Calculated properties

La6BiSbS6 in Cm
functional: r2SCAN meta-GGA
mass density: 4.745 g/cm³
avg. NN distance rNN: 2.921 angstrom
lattice parameter a: 15.32 angstrom
lattice constant b: 4.478 angstrom
c-axis lattice parameter: 15.04 angstrom
lattice angle β of the conventional cell: 113.1 deg

V2Si in I4/mmm
functional: PET-OMat-S (machine-learned potential)
min. optical phonon freq. at Γ (imag. as negative): 261.0 cm⁻¹

EuNi4Sb2 in R-3m
functional: MACE-MPA-0 (machine-learned potential)
remark: without LO-TO splitting
highest-frequency Γ mode without LO–TO splitting: 218 cm⁻¹

CoCu2 in P-3m1, +3% biaxial strain in the (0001) plane, other dimensions held
functional: DFT (PBEsol)
orbital part of the moment on the most strongly magnetic element: 0.080 μ_B
E_strain: 24.98 meV per atom
mean in-plane stress (negative in compression): 11.40 GPa

Ba3IrO6 in C2/m
functional: HSE06 hybrid DFT
formation energy: -2.03 eV/atom

C17H15NO4 in P1
functional: r2SCAN+D4
V/N: 9.3 Å³ per atom
measured: volume = 10.02 Å³/atom (293 K, diffraction)

Ta2Cr3C2N3 in P3m1
functional: DFT (PBEsol)
V/N: 9.2 Å³ per atom

Sr2Ge3O8 in C2/m
functional: DFT-LDA
remark: doubtful: it includes the strain energy of another functional's geometry
formation energy: -2.51 eV/atom

MgHg3S2Se2 in R3m
functional: DFT (PBEsol)
min. optical phonon freq. at Γ (imag. as negative): 19.87 cm⁻¹

In7P3As3Sb in Imm2
functional: MACE-MPA-0 (machine-learned potential)
V/N: 29.1 Å³ per atom

PbHgSe2 in P4/mmm
functional: revTPSS
remark: doubtful: it includes the strain energy of another functional's geometry
formation energy: -0.09 eV/atom

MnAl2GeO6 in R3
functional: HSE06 hybrid DFT
V/N: 9.3 Å³ per atom

nickel trialuminide (NiAl3) in Pmmm, +1.6% equibiaxial strain in (001)
functional: DFT (PBEsol)
V/N: 13.9 Å³ per atom

Hf2NbFe4Ge4 in Immm, nonmagnetic calculation
functional: DFT (PBEsol)
calculated VBM–CBM gap: 0.00 eV

NbVF6 in I4/mmm, +2% equibiaxial strain in (110)
functional: DFT (PBEsol)
electronic density of states near the Fermi level (within about 0.4 eV): 0.532 states/eV per atom
largest local magnetic moment (spin contribution): 2.289 μ_B
E_strain: 9.262 meV per atom
mean in-plane stress (negative in compression): 4.664 GPa

Pt2AgIn4 in R-3m
functional: r2SCAN meta-GGA
mass density: 10.31 g/cm³
avg. NN distance rNN: 2.745 angstrom
lattice parameter a: 4.344 angstrom
c-axis lattice parameter: 28.31 angstrom
average distance from the Pt site to its 8 nearest neighbors: 2.762 angstrom

A15 Mo3Ge in Pm-3n
functional: DFT (PBEsol)
electronic density of states near the Fermi level (within about 0.2 eV): 0.523 states/eV per atom

Nb5W4Co in P4/mmm
functional: SevenNet-l3i5 (machine-learned potential)
V/N: 16.7 Å³ per atom

CsBiTe2 in R3m
functional: r2SCAN meta-GGA
me*: 0.17 m0

Ti4O5 in I4/m, +2% uniaxial strain along [001]
functional: HSE12s
electronic density of states near the Fermi level (within about 0.2 eV): 0.182 states/eV per atom
E_strain: 5.519 meV per atom
σ_uniaxial (tensile > 0): 8.964 GPa

KBe4As3 in P4/mmm
functional: DFT (PBEsol)
remark: doubtful
static k value: 16.5

Pb2Al2O5 in Immm
functional: HSE06 hybrid DFT
V/N: 20.8 Å³ per atom

La2CrCu3P4 in P-4m2
functional: WC
magnetic moment per atom: 0.40 μ_B/atom

Re2AlGaSi2 in P21/m
functional: PET-OMAD-S (machine-learned potential)
V/N: 13.5 Å³ per atom